| compound | space group | system | measured | functional | remark | highest Γ-point phonon frequency [cm-1] |
|---|---|---|---|---|---|---|
| Mg2BC2 | I4/mmm | - | - | PET-OMat-S (machine-learned potential) | without LO-TO splitting | 1425 |
| AgAlTe2 | P3m1 | - | - | r2SCAN | without LO-TO splitting | 298 |
| In3Al4P7 | R3m | +2.4% [1-100] uniaxial strain | - | PBEsol | without LO-TO splitting | 457 |
| InAl4N2Sb3 | R3m | - | - | PBEsol | without LO-TO splitting | 672 |
| beta-As2Te3 | R-3m | - | highest zone-centre phonon 198.3 cm⁻¹ (powder, 295 K, Raman scattering) | PET-OMAD-S+D3(BJ) (machine-learned potential) | without LO-TO splitting | 195 |
| Zr2N | P-3m1 | - | - | MACE-MPA-0 (machine-learned potential) | without LO-TO splitting | 451 |
| In4PNSb2 | Amm2 | - | - | r2SCAN | without LO-TO splitting | 417 |
| ordered ZnS0.5Te0.5 | R3m | - | - | PET-OMAD-S (machine-learned potential) | without LO-TO splitting | 324 |